First-principles data

Within DFT-r2SCAN, LiO (lithium peroxide) in #187 (under an applied pressure of 8 GPa) is found to have a volume of 7.5 Å³ per atom. Measurements on LiO (P63/mmc) at ambient pressure find a volume of 8.47 Å³/atom (diffraction). Within DFT-r2SCAN, Ta2NbWRu2 in Cmmm (-1.5% uniaxial strain along [001]) is found to have a lowest optical phonon at the zone centre (negative if imaginary) of 100.8 cm⁻¹. Within DFT-PBEsol, InB3N3P in R3m (remark: without LO-TO splitting) is found to have a highest zone-center phonon frequency of 1225 cm⁻¹. PtSiSn2Sr in #107 (using the BaPtSn2Si cell parameters) was studied in DFT-r2SCAN, where its lowest optical phonon at the zone centre (negative if imaginary) equals 76.12 cm⁻¹. Within optB88-vdW, CaMnRhSi2 in #119 is found to have a net magnetic moment of 0.44 μB per atom. CuRhTe4 in #10 (ε_[100] = -1.6%, uniaxial) was studied in DFT-r2SCAN (remark: without LO-TO splitting), where its highest zone-center phonon frequency equals 221 cm⁻¹. Within DFT-r2SCAN, CdMgTe6Zn4 in #156 is found to have a lattice constant a of 4.406 Å, a lattice constant c of 21.75 Å, a density of 5.283 g/cm³ and a mean distance to the nearest neighbour of 2.673 Å. Within DFT-PBEsol, LaLuO8V2 in #119 (+1% biaxial strain parallel to (001)) (remark: without LO-TO splitting) is found to have a highest zone-center phonon frequency of 887 cm⁻¹.